Calculated properties

ordered In0.25Ga0.5Al0.25As (P-4m2, no. 115) / HSE06@PBE / calculated band gap: 1.15 eV
hexagonal diamond silicon, +1% biaxial strain in the (0001) plane / PBEsol / calculated band gap: 0.28 eV [experiment: unstrained Si (4-layer polytype, P63/mmc): band gap = 1.2 eV (optical transmission)]
N3Nb2Ta (P-62m, no. 189), on the lattice of TaW2N3 / LDA / calculated band gap: 0.00 eV
ordered In0.5Al0.5P (P-4m2, no. 115), +1.6% uniaxial strain along [110] / HSE06 / calculated band gap: 2.22 eV [experiment: In0.5Al0.5P (alloy, F-43m): smallest direct gap = 2.61 eV (film, 6e+17 carriers per cm³, p-type cladding layer in laser structure, photoreflectance)]
C2K2O6Sr (R-3m, no. 166) / r2SCAN+D3(BJ) / calculated band gap: 4.53 eV
B1 calcium selenide, -3% biaxial strain in the (001) plane / PBE0 / calculated band gap: 3.47 eV [experiment: unstrained CaSe (NaCl type, Fm-3m): band gap = 3.85 eV (single crystal, 2 K, indirect, X conduction band to Gamma valence band)]
rock salt sodium bromide (Fm-3m, no. 225), at 6 GPa / GW (G₀W₀@PBE) / calculated band gap: 7.23 eV [experiment: NaBr (NaCl structure, Fm-3m) at ambient pressure: band gap = 7.5 eV]
Ag3Ta (Pm-3m, no. 221) / AM05 / calculated band gap: 0.00 eV
ordered Cd0.5Zn0.5S (P-4m2, no. 115) / HSE06 / calculated band gap: 2.64 eV
Al2BGaN4 (I-42m, no. 121) / AM05 / calculated band gap: 2.99 eV
BGaPSb (P3m1, no. 156), -3% uniaxial strain along [0001] / HSE06@PBE / calculated band gap: 1.12 eV
ClO3Rb (R3m, no. 160) / rSCAN / calculated band gap: 5.75 eV
antifluorite lithium oxide, -1.2% biaxial strain in the (111) plane / PW91 / calculated band gap: 5.36 eV [experiment: unstrained Li2O (Fm-3m): band gap = 8.0 eV]
zinc-blende AlP (F-43m) / PBE0 / calculated band gap: 3.06 eV [experiment: band gap = 2.45 eV (300 K, indirect)]
BNO4 (I-4, no. 82) / PBEsol / calculated band gap: 6.50 eV
rhombohedral cadmium metastannate / GLLB-SC / calculated band gap: 2.95 eV [experiment: band gap = 3.07 eV (ilmenite)]